Computed values

- GdB₃O₆ (space group #146): r2SCAN shear modulus of elasticity 105 GPa, E 265 GPa
- MoGaAl (space group #63): r2SCAN shear modulus of elasticity 104 GPa, E 256 GPa
- Fe2Co3Pd6Sn (space group P4/mmm): r2SCAN shear modulus of elasticity 71 GPa, E 188 GPa
- LaCoSi (space group #129): r2SCAN shear modulus of elasticity 35 GPa, E 85 GPa
- Ti2NiPd5 (space group Cmcm): r2SCAN shear modulus of elasticity 91 GPa, E 237 GPa
- Ba₂CeNbN₄ (space group #129): r2SCAN shear modulus of elasticity 38 GPa, E 100 GPa
- Ru₂PtSn₆ (space group #164): r2SCAN shear modulus of elasticity 30 GPa, E 82 GPa
- Ni₃PdPt₆B (space group #63): r2SCAN shear modulus of elasticity 58 GPa, E 159 GPa
- Ta₃W₄C₂ (space group #139): r2SCAN shear modulus of elasticity 149 GPa, E 383 GPa
- NaTiW₃Si₈N₁₆ (space group #187): r2SCAN shear modulus of elasticity 58 GPa, E 146 GPa
- NaFePt₂ (space group #62): r2SCAN shear modulus of elasticity 33 GPa, E 89 GPa
- Mg3Ni2 (space group P4132): r2SCAN shear modulus of elasticity 35 GPa, E 91 GPa
- K₂Au₃Si₄O₈ (space group #191): r2SCAN shear modulus of elasticity 20 GPa, E 52 GPa
- NaCrAs (space group #129): r²SCAN+rVV10 shear modulus of elasticity 27 GPa, E 68 GPa
- MgPtCd (space group #216): r2SCAN shear modulus of elasticity 20.3 GPa, E 56.3 GPa
- YB₂C₂ (space group #127): r2SCAN shear modulus of elasticity 131 GPa, E 318 GPa; vs measured: shear modulus 87 GPa (polycrystal), Young's modulus 207 GPa (polycrystal)
- Cd2CoTeO6 (space group P21/c): r²SCAN+U shear modulus of elasticity 59 GPa, E 158 GPa
- ScNi₄Ge (space group #66): r2SCAN shear modulus of elasticity 74 GPa, E 195 GPa
- Y₃Bi₂I₂ (space group #166): r²SCAN+D4 shear modulus of elasticity 15 GPa, E 39 GPa
- ZrPt₂₇Au₁₇B₆ (space group #156): LDA shear modulus of elasticity 52 GPa, E 146 GPa
- SrMg3Rh2 (space group P6/mmm): r2SCAN shear modulus of elasticity 31 GPa, E 80 GPa
- LiZn₂InSeS₃ (space group #31): r²SCAN+rVV10 shear modulus of elasticity 23 GPa, E 62 GPa
- Y2HfO5 (space group Pnma): r2SCAN shear modulus of elasticity 75 GPa, E 195 GPa
- SiB₃O₆ (space group #205): r2SCAN shear modulus of elasticity 5 GPa, E 11 GPa